compound	space group	case	measured	theory	remark	result
ordered BeSiAs0.5P1.5	#6	-	-	rVV10	-	average DOS within approximately ±0.4 eV of the Fermi level 0.070 states/eV per atom
Hf2Zr2Te4Se3S	-	sheet	-	PBEsol	doubtful: it includes the strain energy of another functional's geometry	mixing energy relative to isostructural Hf2Zr2Se3S5 and Hf2Zr2Te5Se3 sheets 4.266 meV per atom
ordered Sn0.125Ge0.625Si0.25	#156	neutral vacancy on the Si sublattice (V_Si) (next to 1 Ge and 3 Sn), 32-atom simulation cell	-	LDA	-	average DOS within approximately ±0.4 eV of the Fermi level 0.176 states/eV per atom
thortveitite (scandium disilicate)	-	neutral vacancy on the Sc sublattice (V_Sc), 33-atom simulation cell	-	PBEsol	-	total magnetic moment per cell 3 μB; largest local magnetic moment (spin contribution) 0.381 μB
platinum dibismuthide (PtBi2)	#139	-	-	PBE	-	heat of formation -0.03 eV per atom
L21 MnNi2Ge	-	(110) facet, film thickness 8.2 Å	-	PBE	-	calculated energy gap 0.00 eV
ordered Ga0.25Al0.75N	#156	-	Ga0.25Al0.75N (alloy, P63mc): band gap = 5.2 eV (film, doped, 295 K, photoluminescence)	PBEsol	-	calculated energy gap 3.30 eV
HfZrNbN3	Imm2	Ta substituting for Nb, 11.1% Ta	-	revPBE	-	average DOS within approximately ±0.4 eV of the Fermi level 0.323 states/eV per atom
YIn2N3 (yttrium indium nitride)	#164	neutral vacancy on the Y sublattice (V_Y), 24-atom simulation cell	-	PBE	doubtful: the moment doesn't fit the electron count, so bands are partly filled on this k-mesh	calculated largest energy gap near the Fermi level 0.670 eV; calculated energy separation between the highest filled and lowest empty states 0.000 eV
3R-molybdenum disulphide	#160	2D form, 2 layers thick	-	r2SCAN+rVV10	doubtful	conduction-band effective mass 0.47 m₀
GeSi5	Imm2	(010) surface, 5.8 Å film, hydrogen-capped	-	LDA	-	valence band maximum below the vacuum level 4.84 eV
ordered CdZnSn0.5Ge0.5O4	#25	-	-	PBEsol	-	mean bond length at the Ge site for 6-fold coordination 1.984 Å
HfSnS2Se2	#6	-	-	PET-OMat-S+D3(BJ) (machine-learned potential)	without LO-TO splitting	maximum zone-center phonon frequency (no LO-TO splitting) 301 cm-1
KInTe2 (potassium indium telluride)	#140	In-site Cd (Cd_In), 1-in-8 replacement	-	LDA	doubtful: it includes the strain energy of another functional's geometry	ΔE_sub 0.95 eV
ordered Mg0.5Zn0.5O	#156	-	-	MACE-MPA-0 (machine-learned potential)	-	volume per atom 12.3 Å³/atom
GaAlP2	R3m	neutral Al vacancy, 28-atom cell, from the pure elements	-	r2SCAN	-	formation enthalpy 3.40 eV
Ba4ZrTiSn2O12	I4/mmm	-	-	PBEsol	-	heat of formation -2.82 eV per atom
intermetallic Ca2ZnSn	#38	-	-	LDA	doubtful: it relaxed to a cell whose proportions differ from the given one's by over 8%	Hill-averaged shear modulus G_H 24.22 GPa; Young's modulus E in the Hill approximation 60.60 GPa; isotropic Poisson ratio (VRH) 0.251; longitudinal wave speed c_L in a polycrystal 4.132 km s⁻¹; polycrystalline transverse sound velocity 2.382 km s⁻¹; θ_D from the mean sound velocity 266.8 K
ordered InP0.75As0.25	#24	-	-	r2SCAN+D3(BJ)	doubtful: it includes the strain energy of another functional's geometry	heat of formation -0.35 eV per atom
LaNiBP	#129	(100) facet, film thickness 8.1 Å	-	PBE	-	vacuum work function 3.21 eV
Mo2Si3C5	#44	-	-	r2SCAN	-	volume per atom 11.5 Å³/atom
TaNb5N6 (tantalum niobium nitride)	#25	neutral vacancy on the N sublattice (V_N) (site 2 of 4), 24-atom simulation cell	-	PBEsol	-	calculated energy separation between the highest filled and lowest empty states 0.000 eV
MgZn4O5	R3m	Ga substituting for Zn (site 3 of 4), 1 in 12	-	PBE	-	lattice parameter a 3.276 Å; cell parameter along the c axis 39.98 Å; average of the 4 shortest interatomic distances from the doping site 1.910 Å; relative change in volume per atom 0.766 %
ScYSi2O7	#5	-	-	r2SCAN	-	lattice parameter a 6.716 Å; b lattice parameter 8.680 Å; cell parameter along the c axis 4.683 Å
intermetallic NbW	#67	(010) facet, film thickness 6.9 Å	-	WC	doubtful: it includes the strain energy of another functional's geometry	surface energy γ 3.04 J/m^2
ordered InSb0.25As0.5P0.25	#111	-	-	LDA	-	highest zone-center phonon frequency of the computed cell 292.3 cm-1; mixing enthalpy with respect to P-43m In4As3P and P-43m In4Sb3P 12.62 meV per atom
VCo2NiSi2 (vanadium cobalt nickel silicide)	#31	-	-	MACE-MPA-0 (machine-learned potential)	-	volume per atom 11.5 Å³/atom
Pt7PdGeSi7	#6	neutral vacancy on the Si sublattice (V_Si) (site 4 of 5), vs. pure elements, 32 atoms/cell	-	PBEsol	-	formation enthalpy 1.19 eV
ordered In0.2Ga0.8As	#8	neutral vacancy on the As sublattice (V_As) (site 2 of 5), 30-atom simulation cell	-	PBE	doubtful: the moment doesn't fit the electron count, so bands are partly filled on this k-mesh	calculated energy separation between the highest filled and lowest empty states 0.000 eV
PbCdSSe	#160	(11-20) facet, film thickness 4.0 Å	-	PBEsol	-	valence band maximum below the vacuum level 5.15 eV
intermetallic TiGa3	#221	(111) facet, film thickness 11.4 Å	-	r2SCAN	-	average DOS within approximately ±0.2 eV of the Fermi level 0.291 states/eV per atom
NbWSe4 (niobium tungsten selenide)	#187	W-site In (In_W), 1-in-4 replacement	-	LDA	doubtful: it includes the strain energy of another functional's geometry	ΔE_sub 3.87 eV